Formula  Space group  System  Method  Remark  Mean atomic volume [Å3/atom]  measured
Al2InBN4  P-42m  +2% axial strain in the [001] direction  GGA-PBEsol  -  10.3  -
rock-salt YS  Fm-3m  -1% uniaxial strain along [110]  GGA-PBE  -  21.1  unstrained YS (Fm-3m): volume 20.65 Å³/atom (diffraction)
wurtzite InN  -  -0.5% axial strain in the [0001] direction  GGA-PBEsol  -  15.5  unstrained InN (P63mc): volume 15.39 Å³/atom (diffraction)
TiVGe2  P4/mmm  -  GGA-PBEsol  -  16.0  -
SnAl2  Fm-3m  -  r²SCAN  -  24.5  -
LaB6  Pm-3m  -1.6% equibiaxial strain in (001)  GGA-PBEsol  -  9.8  unstrained LaB6 (Pm-3m): volume 10.26 Å³/atom (diffraction)
AlScN2  R-3m  -2.4% equibiaxial strain in (0001)  GGA-PBEsol  -  9.3  -
Si-II  -  -  GGA-PBEsol  -  15.0  Si (Fd-3m): volume 20.02 Å³/atom (300 K, diffraction)
ilmenite SnMgO3  -  -  PET-OMat-S (machine-learned potential)  -  11.7  -
A15 Nb3Sn  Pm-3n  -  MACE-MPA-0 (machine-learned potential)  -  19.0  volume 18.42 Å³/atom (diffraction)
Cd2STe  P3m1  -  GGA-PBEsol  -  29.3  -
TiSiC2  P3m1  +2% axial strain in the [0001] direction  PET-OMAD-S (machine-learned potential)  -  11.7  -
AgCuAl2  R3m  -  EAM (force field)  doubtful: it relaxed to a cell whose proportions differ from the given one's by over 8%  15.7  -
rock-salt YN  -  -  LDA  -  13.9  volume 14.65 Å³/atom (diffraction)
Zn2SSe  P-4m2  -1% equibiaxial strain in (001)  GGA-PBE  -  22.2  -
Ga2CS  P6_3/mmc  -  PET-OMat-S (machine-learned potential)  -  13.5  -
Ca2SO  P4/mmm  -  PET-OMAD-S (machine-learned potential)  -  18.4  -
AlIn3As4  P-4m2  -  GGA-PBEsol  -  26.8  -
rutile PtO2  P42/mnm  -  MACE-MPA-0 (machine-learned potential)  -  11.3  -
SnGaCaH  P3m1  -  LAK  -  21.4  volume 20.68 Å³/atom (diffraction)
Nb4CN3  P4/mmm  -  r²SCAN  -  10.9  -
rock-salt KI  -  -  GGA-PBE  -  46.3  volume 43.78 Å³/atom (diffraction)
AuCs  Pm-3m  -1% equibiaxial strain in (001)  PBEsol+D3(BJ)  -  32.8  unstrained AuCs (Pm-3m): volume 38.60 Å³/atom (293 K, diffraction)
Hf  Fm-3m  -  PET-MAD-S 1.6 (machine-learned potential)  -  22.5  Hf (P63/mmc): volume 22.38 Å³/atom (diffraction)